Crystal; Symmetry; Method; Remark; Result; expt.
Gd5Si3; #193; PBE+D3; -; volume 24.4 Å³/atom; volume 25.19 Å³/atom (diffraction)
TmAu3; #59; optB86b-vdW; -; volume 19.1 Å³/atom; volume 18.83 Å³/atom (diffraction)
UAs2; P4/nmm; optB86b-vdW; -; spin moment of U 1.46 μB; ordered moment 1.6 μB (tetragonal, for U, neutron diffraction)
Li3Al2; #166; r2SCANh; -; volume 16.2 Å³/atom; -
defect chalcopyrite CdGa2S4; I-4; r2SCANh; -; formation energy -0.88 eV/atom; -
CsCdAuS2; #67; PBE; -; volume 30.2 Å³/atom; volume 27.93 Å³/atom (diffraction)
trigonal strontium digermanide; -; vdW-DF-cx; -; computed band gap 0.00 eV; -
layered perovskite strontium pyroniobate; #36; PBE0; -; formation energy -3.06 eV/atom; -
CuCrO2; R-3m; r2SCAN+D3; -; "elastic constant C33 512 GPa; elastic constant C44 31.1 GPa; elastic constant C66 76.8 GPa"; C33 470 GPa (experimental value quoted from Aktas et al.)
weissbergite (thallium antimony sulfide); -; r2SCAN0; -; "lattice constant a 6.252 Å; lattice constant b 6.484 Å; lattice constant c 11.860 Å; cell angle α 100.87 degrees; cell angle β 98.19 degrees; cell angle γ 104.13 degrees"; a = 6.123, b = 6.293, c = 11.838 Å (on the paper's own axes)
CsCl-type PdIn; -; optB88-vdW; -; lattice constant a 3.303 Å; a = 3.22 Å (CsCl type)
rock-salt indium monotelluride; -; LDA; -; formation energy -0.29 eV/atom; InTe (I4/mcm): formation enthalpy -17.2 kcal/mol (298 K)
LiCu3TiS4; #215; AM05; -; volume 17.9 Å³/atom; -
rhombohedral tetracesium lead hexabromide; -; r2SCAN+D3; without LO-TO splitting; highest zone-center phonon frequency 125 cm-1; Cs4PbBr6 (R-3c): highest zone-centre phonon 126 cm⁻¹ (film, Raman spectroscopy)
delta-cesium tin triiodide; -; r²SCAN; -; computed least direct gap 2.45 eV; -
monazite cerium orthophosphate; -; r2SCAN+U; -; spin moment of Ce 0.95 μB; -